Computed values

compound & symmetry & functional & V/N [Å³/atom] & measured \\
\hline
rhombohedral ZnAl$_2$S$_4$ & #160 & PBE+D3(BJ) & 19.1 & ZnAl2S4 (Fd-3m): volume 17.88 Å³/atom (diffraction) \\
monoclinic LuYO$_3$ & #10 & SevenNet-l3i5 (machine-learned potential) & 13.3 & - \\
trigonal ordered Sn$_{0.25}$Si$_{0.75}$ & #156 & MACE-MPA-0 (machine-learned potential) & 24.0 & - \\
zinc-blende GaAs & #216 & DFT-PBEsol & 23.0 & volume 22.59 Å³/atom (diffraction) \\
Ta2NbC3 & Immm & PET-OMAD-S (machine-learned potential) & 11.0 & - \\
chalcopyrite ZnGeAs2 & I-42d & DFT-PBEsol & 22.4 & volume 22.40 Å³/atom (diffraction) \\
trigonal LiCuInGaO$_4$ & #156 & MACE-MPA-0 (machine-learned potential) & 12.8 & - \\
tetragonal Ba$_6$GaBiO$_2$ & #123 & DFT-r2SCAN & 32.4 & - \\